Computed values

rubidium lanthanum copper telluride RbLa₂CuTe₄ (Cmcm) by HSE06 => calculated smallest direct band-gap energy E_g,dir 1.49 eV
barium yttrium zinc oxide BaY₂ZnO₅ (Pnma) by r²SCAN => mean atomic volume 13.8 Å³/atom; vs lab value: volume = 13.81 Å³/atom (diffraction)
NaGe₂N₃ (Cmc2₁) by r2SCAN+rVV10 => crystal density 4.81 g/cm^3, energy relative to competing phases -126 meV per atom, atomization energy per atom 4.34 eV/atom
Nb₂TeI₃ (C2/m) by r2SCAN+rVV10 => net spin moment 0.00 μB per atom
Cr3GeC (Cmcm), wavelength: 633, thickness: 10 by PBEsol => b* color value (+ yellow, − blue) 7, chroma √(a*² + b*²) 7, solar-weighted absorptance of a planar surface 42 %, visible light transmittance of a film 10 nm thick 22 %, bandwidth of hyperbolic dispersion 0.00 eV, difference in reflectivity between polarization directions at a wavelength of 633 nm 10 points
NaTl2NbTe4 (I-42m) by HSE06 => calculated smallest direct band-gap energy E_g,dir 1.62 eV
AuTe₂I (Pmma) by r2SCAN+rVV10 => formation energy -0.12 eV/atom
Mg₅Ga₃ intermetallic (I4/mcm) by r²SCAN => mean atomic volume 20.1 Å³/atom
Li₁₀Sc₃TeBr₁₇ (P2/m) by r²SCAN => crystal density 3.64 g/cm^3, energy relative to competing phases 21 meV per atom, atomization energy per atom 3.47 eV/atom
Sr2Pd2GeP (P-6m2) by r2SCAN+rVV10 => mean atomic volume 23.0 Å³/atom
RbHSeO₃ (P1̄) by HSE06 with spin-orbit coupling => HSE06 VBM valley splitting 0.000 meV
SbAsO3 (P21) by r2SCAN+rVV10 => wavenumber of the lowest optical phonon at the Γ point 67 1/cm, highest Γ-point phonon frequency including LO–TO splitting 847 1/cm
K₃Sb₄O₁₀(BO₃) (P1̄) by r2SCAN with independent particles and HSE06's gap, at long wavelengths => static birefringence Δn (IPA) 0.019, zero-frequency IPA refractive index n(0) 1.74
rammelsbergite (NiAs2) (Pnnm) by PBEsol => mean atomic volume 15.9 Å³/atom; vs lab value: volume = 16.29 Å³/atom (diffraction)
NaAl(CN₂)₂ (C2/m) by r2SCAN+rVV10 => static dielectric constant κ 7.2
YOs₂ intermetallic (Fd3̄m) by r²SCAN => crystal density 14.51 g/cm^3, energy relative to competing phases 44 meV per atom, atomization energy per atom 7.07 eV/atom, DOS at E_F 1.05 per eV per atom
LiMoO2 (P-1) by r²SCAN => net spin moment 0.00 μB per atom
CsBS₂ (I4/mcm) by r²SCAN => formation energy -0.98 eV/atom
cesium copper palladium sulfide Cs₄Cu₂PdS₆ (C2/m) by r2SCANh => calculated smallest direct band-gap energy E_g,dir 1.50 eV, crystal density 3.81 g/cm^3
Zn₂P₂Se₆ (R3̄) by r2SCAN+rVV10 => effective mass of electrons 0.21 mₑ
Li₂Si₅O₁₁ (C2) by r2SCAN+rVV10 => wavenumber of the lowest optical phonon at the Γ point 67 1/cm, highest Γ-point phonon frequency including LO–TO splitting 1258 1/cm
yttrium cobalt nickel phosphide YCoNiP₂ (I4̄m2) by r²SCAN => formation energy -1.03 eV/atom
lithium lutetium iodide LiLuI₃ (P6₃22) by r2SCAN+rVV10, for the best-conducting or the mean polarisation => photon energy at which the imaginary part of the interband dielectric function reaches 1 (highest-conductivity polarization or polarization average) 4.72 eV, first plasmon energy E_p (best-conducting or mean polarisation) 1.77 eV
Al2VO4(PO4) (P1) by r²SCAN => calculated E_g 4.03 eV
cesium mercury chloride CsHgCl₃ (I4/mmm) by r2SCAN+rVV10, averaged at 300 K => average hole effective mass 0.62 mₑ
Cs2NaAs7 (P1) by r2SCAN+rVV10 => mean atomic volume 32.3 Å³/atom; vs lab value: Cs2NaAs7 (P21/c): volume = 32.60 Å³/atom (200 K, diffraction)
barium cadmium telluride BaCdTe₂ (Pnma) by HSE06 => calculated smallest direct band-gap energy E_g,dir 1.96 eV
praseodymium hafnium oxide Pr₂Hf₂O₇ (Fd3̄m) by r²SCAN => crystal density 8.11 g/cm^3, energy relative to competing phases -69 meV per atom
calcium beryllium titanium nitride Ca₃BeTiN₄ (Pnna) by PBEsol => mean atomic volume 13.2 Å³/atom
Li₅SbO₅ (C2/m) by r²SCAN => mean atomic volume 9.7 Å³/atom; vs lab value: volume = 9.64 Å³/atom (diffraction)
Zr₃Nb₂NiBi₃ intermetallic (P6₃/mcm) by a learned potential, quasi-harmonic to first order, on a structure that the potential relaxed and DFT didn't => MLIP-predicted c-axis CTE at 300 K 11.3 ×10⁻⁶ K⁻¹
L21 Ru₂VGa by r²SCAN => crystal density 10.06 g/cm^3, energy relative to competing phases -145 meV per atom, atomization energy per atom 5.58 eV/atom, DOS at E_F 0.13 per eV per atom